When ReCrB₂ [Amm2, #38] is calculated with HSE06, the ΔEf is -0.11 eV/atom.
We ran GGA-PBEsol on Rh₃Ga [Pm3̄m, #221] and found that its ΔEf is -0.26 eV/atom.
We ran r2SCAN+rVV10+SOC on Pt₃Se₄TeS [Cm, #8] and found that its ΔEf is -0.42 eV/atom.
When Ta₄V₄Al₃Sn [P2/m, #10] is calculated with MACE-MPA-0 (machine-learned potential), the ΔEf is -0.15 eV/atom.
We ran r2SCAN+rVV10 on ilmenite-type ZnMnO₃ and found that its ΔEf is -1.96 eV/atom.
When Hf2ZrS6 [Cm] is calculated with optB88-vdW (remark: doubtful: it includes the strain energy of another functional's geometry), the ΔEf is -1.74 eV/atom.
We ran LDA on LiH₂N [P4̄2₁m, #113] and found that its ΔEf is -0.71 eV/atom. In the lab, LiH2N (I-4) shows a formation enthalpy of -179.5 kJ/mol (powder, 298.15 K, National Bureau of Standards selected thermochemical value).
We ran r²SCAN on HgMoN₂ [P6₃mc, #186] and found that its ΔEf is 0.04 eV/atom.
When Zr₄MgSn [I422, #97] is calculated with LDA (remark: doubtful: it includes the strain energy of another functional's geometry), the ΔEf is -0.13 eV/atom.
When HfNbSe3Te [P3m1] is calculated with r2SCAN+rVV10, the ΔEf is -1.06 eV/atom.
When AuTlSe₂ [C2, #5] is calculated with GGA-PBEsol, the ΔEf is -0.05 eV/atom.
When InB₅P₆ [R3, #146] is calculated with GGA-PBEsol, the ΔEf is -0.17 eV/atom.
When Cs2ThCl4Br2 [C2/m] is calculated with SevenNet-0+D3(BJ) (machine-learned potential), the ΔEf is -2.28 eV/atom.
When Sc₂PSe [P4/mmm, #123] is calculated with RPA@r2SCAN, the ΔEf is -1.73 eV/atom.
We ran GGA-PBEsol on Y₂Au₃Zn [R3̄m, #166] and found that its ΔEf is -0.60 eV/atom.
When Nb2Cr3Co [R-3m] is calculated with GGA-PBEsol, the ΔEf is -0.06 eV/atom.